DFT results

At the PBEsol level, FePtNi2 in Pmm2 shows a lattice parameter a of 3.682 Å, a lattice constant b of 3.687 Å, a unit-cell parameter c of 10.59 Å, a density of 12.76 g/cc, a mean distance to the closest neighbouring atom of 2.516 Å and a shortest Fe–X distance (X in the first shell) of 2.450 Å.

At the r2SCAN level, WMo2N3 in Cmc21 (-0.75% biaxial strain in the (001) plane) shows a lattice parameter a of 2.823 Å, a lattice constant b of 14.70 Å, a unit-cell parameter c of 5.747 Å, a density of 11.63 g/cc, a mean distance to the closest neighbouring atom of 2.161 Å and a shortest Mo–X distance (X in the first shell) of 2.168 Å.

At the PBEsol level, Ti5Ge3 in P63/mcm (+2% biaxial strain in the (0001) plane) shows a lattice parameter a of 7.651 Å, a unit-cell parameter c of 5.113 Å, a density of 5.859 g/cc, a mean distance to the closest neighbouring atom of 2.599 Å, a shortest Ge–X distance (X in the first shell) of 2.613 Å and a longest Ge bond length in the first coordination shell of 3.069 Å. As measured, unstrained Ti5Ge3 (P63/mcm) has a = 7.556, c = 5.223 Å (polycrystal, powder XRD).

At the PBEsol level, Ge2Sb2Te5 in Cm shows a lattice parameter a of 13.36 Å, a lattice constant b of 6.010 Å, a unit-cell parameter c of 9.436 Å, a density of 6.333 g/cc, a mean distance to the closest neighbouring atom of 2.849 Å and a β (conventional cell) of 134.7 degrees. When Ge2Sb2Te5 (trigonal, P-3m1) is measured, the density is 6.35 g/cm³ (single crystal, X-ray density).

At the PBEsol level, Ga in Cmce (remark: doubtful: the k-mesh, or the interpolation on it, may be too coarse) shows a lattice parameter a of 4.548 Å, a density of 5.962 g/cc, a mean distance to the closest neighbouring atom of 2.492 Å, a shortest Ga–X distance (X in the first shell) of 2.492 Å and a longest Ga bond length in the first coordination shell of 2.791 Å. When it is measured, a = 4.521, b = 7.662, c = 4.527 Å (293 K, on the paper's own axes) and the density is 5.91 g/cm³ (alpha (A11)).

At the PBEsol level, Cd2AsCl in R3m shows a lattice parameter a of 4.416 Å, a unit-cell parameter c of 20.46 Å, a density of 4.834 g/cc, a mean distance to the closest neighbouring atom of 2.601 Å, a shortest Cl–X distance (X in the first shell) of 2.771 Å and a longest Cl bond length in the first coordination shell of 2.968 Å.

According to PBE, Fe3Ni20B6 in Fm-3m has a lattice parameter a of 10.45 Å. When it is measured, a = 10.501 Å (Cr23C6 type (tau), metastable).

At the PBEsol level, In6P5As in Cm (uniaxial [001] strain of +1%) shows a lattice parameter a of 7.236 Å, a lattice constant b of 12.48 Å, a unit-cell parameter c of 7.301 Å, a density of 4.924 g/cc, a mean distance to the closest neighbouring atom of 2.550 Å and a shortest As–X distance (X in the first shell) of 2.610 Å.

At the rev-vdW-DF2 level, Pb4SnSe4Te in R3m (under biaxial strain of -2.25% in the (0001) plane) shows a lattice parameter a of 4.292 Å, a unit-cell parameter c of 55.05 Å, a density of 7.891 g/cc, a mean distance to the closest neighbouring atom of 3.057 Å, a shortest Pb–X distance (X in the first shell) of 3.057 Å and a longest Pb bond length in the first coordination shell of 3.211 Å.

At the PBEsol level, Co4B3 in C2/c shows a lattice parameter a of 6.241 Å, a lattice constant b of 4.845 Å, a unit-cell parameter c of 7.565 Å, a density of 7.925 g/cc, a mean distance to the closest neighbouring atom of 1.946 Å and a β (conventional cell) of 100.8 degrees.

At the PBE level, full-Heusler MnRh2Sn shows a lattice parameter a of 6.293 Å, a density of 10.11 g/cc and a mean distance to the closest neighbouring atom of 2.725 Å. Measurements on it find a = 6.252 Å (diffraction).

According to PBE, CdMnAsCl in R3m (under biaxial strain of +1% in the (10-10) plane) (remark: not the ground state) has a lattice parameter a of 4.229 Å, a unit-cell parameter c of 21.37 Å, a density of 4.135 g/cc, a mean distance to the closest neighbouring atom of 2.543 Å, a shortest Mn–X distance (X in the first shell) of 2.508 Å and a longest Mn bond length in the first coordination shell of 2.573 Å.